cubic CdF2, at p = 3 GPa by GW (G0W0@PBE) => calculated direct band gap 6.451 eV [measured: CdF2 (Fm-3m) at ambient pressure: smallest direct gap = 8.7 eV]